## Zr$_{3}$GeO$_{8}$ (P4/mmm)
PBE results
remark: doubtful: it includes the strain energy of another functional's geometry
formation energy: -2.73 eV/atom

## Hg$_{8}$S$_{7}$Se (P3m1)
PET-OMat-S (machine-learned potential) results
formation energy: -0.13 eV/atom

## Ag2CdHgAs2S6 (P1)
r2SCAN+D3(BJ) results
remark: doubtful: it includes the strain energy of another functional's geometry
formation energy: -0.32 eV/atom

## InGaPAs (R3m)
r2SCAN results
formation energy: -0.41 eV/atom

## tin cobalt zinc sulfide (Sn$_{2}$CoZnS$_{4}$) (P4/mmm)
PET-OMat-S (machine-learned potential) results
formation energy: -0.16 eV/atom

## ZrSiC$_{2}$ (P3m1), P3m1-ordered, unlike-pair fraction 38%
MACE-MPA-0 (machine-learned potential) results
formation energy: 0.04 eV/atom

## SnReS$_{3}$Se (P3m1)
PBE+D3(BJ) results
formation energy: -0.19 eV/atom

## double perovskite La2CrFeO6 (R-3)
WC results
remark: not the ground state; doubtful: it includes the strain energy of another functional's geometry
formation energy: -2.64 eV/atom

## B3NPAs (P3m1)
PBE results
remark: doubtful: it includes the strain energy of another functional's geometry
formation energy: 0.00 eV/atom

## titanium zirconium oxide (TiZrO$_{4}$) (Cmmm)
r2SCAN results
formation energy: -3.51 eV/atom
lab value: TiZrO4 (orthorhombic alpha-PbO2 type, disordered, Pbcn): formation enthalpy -2015 kJ/mol (powder, 298 K, oxide-melt solution calorimetry with tabulated oxide enthalpies)

## HfTa2WC4 (R3m)
PBEsol results
formation energy: -0.59 eV/atom

## TaTiN2 (P-6)
PET-OMat-S (machine-learned potential) results
formation energy: -1.35 eV/atom

## stishovite (silicon(IV) oxide)
AM05 results
formation energy: -2.72 eV/atom
lab value: formation enthalpy -874.4 kJ/mol (stishovite, 298 K)

## hafnium titanium nitride (HfTiN$_{2}$) (P3m1)
vdW-DF-cx results
remark: doubtful: it includes the strain energy of another functional's geometry
formation energy: -2.15 eV/atom

## mu-Ta$_{7}$Co$_{6}$
PBE results
formation energy: -0.25 eV/atom

## WMoSe$_{2}$Te$_{2}$ (Pm)
PBE+D3(BJ) results
formation energy: -0.32 eV/atom

## TiPTe3, sheet
PBEsol results
formation energy: -0.24 eV/atom

## Co$_{2}$P (dicobalt phosphide) (Pnma)
PBE results
remark: doubtful: it includes the strain energy of another functional's geometry
formation energy: -0.49 eV/atom
lab value: formation enthalpy -0.65 eV/atom (298 K)

## BaSnO2 (P4mm)
rev-vdW-DF2 results
formation energy: -2.08 eV/atom

## TaSiC$_{2}$ (P6$_{3}$mc)
PBEsol results
formation energy: 0.09 eV/atom

## TaN (P63mc)
LDA results
formation energy: -1.10 eV/atom
lab value: TaN (phase not stated): formation enthalpy -1.26 eV/atom (298 K)

## cadmium zinc selenide (Cd$_{4}$ZnSe$_{5}$) (I-4m2)
PBEsol+D3(BJ) results
formation energy: -0.48 eV/atom

## PdNi$_{3}$SiGe$_{3}$ (Pm)
SCAN results
remark: doubtful: it includes the strain energy of another functional's geometry
formation energy: -0.41 eV/atom

## Ga$_{4}$N$_{3}$P (P-6m2)
PBEsol+D3 results
remark: doubtful: it includes the strain energy of another functional's geometry
formation energy: 0.23 eV/atom